Calculated properties

double perovskite Ba$_2$NiMoO$_6$ (#225) by PBE (remark: doubtful: it includes the strain energy of another functional's geometry) => formation energy from the elements -2.28 eV atom⁻¹
TiSi (titanium silicide) (#65), biaxial ε$_∥$ = -4.5%, (001) plane by PBEsol => average DOS within approximately ±0.2 eV of the Fermi level 0.481 states/eV per atom, E(ε) − E(0) 42.23 meV atom⁻¹, direction-averaged in-plane stress σ$_{ip}$ (positive for tension) -10.81 GPa
Au$_4$In$_7$Sb (gold indium antimonide) (#38) by PBEsol => V/N 23.5 Å3/atom
CuGaSTe (Amm2) by PET-MAD-S 1.6 (machine-learned potential) => V/N 23.0 Å3/atom
In3 P2 Sb1 (#44) by MACE-MPA-0 (machine-learned potential) => formation energy from the elements -0.18 eV atom⁻¹
SrPb3 (Pm-3m) by PBEsol => B$_0$ 42 GPa
ordered Zr$_{0.5}$Hf$_{0.5}$S$_2$ (#123) by SevenNet-0 (machine-learned potential) => V/N 20.3 Å3/atom
Na$_2$TaNbO$_6$ (sodium tantalum niobium oxide) (#146), biaxial ε$_∥$ = +1.5%, (0001) plane by SevenNet-0+D3(BJ) (machine-learned potential) => V/N 12.3 Å3/atom
GaAlS3 (R-3) by PBEsol => lowest zone-centre optic mode frequency (negative when imaginary) 85.63 cm⁻¹
cubic BaZrO$_3$, biaxial ε$_∥$ = +1.6%, (110) plane by PBE => V/N 15.5 Å3/atom [measured: unstrained BaZrO3 (Pm-3m): volume = 14.73 Å³/atom (diffraction)]
SrLaGaO$_4$ (strontium lanthanum gallium oxide) (#107), biaxial ε$_∥$ = +0.75%, (110) plane by PBEsol => average electron effective mass 0.65 m_e
ScBiFe$_2$O$_6$ (scandium bismuth iron oxide) (#123) by r2SCAN (remark: doubtful: it includes the strain energy of another functional's geometry) => formation energy from the elements -1.64 eV atom⁻¹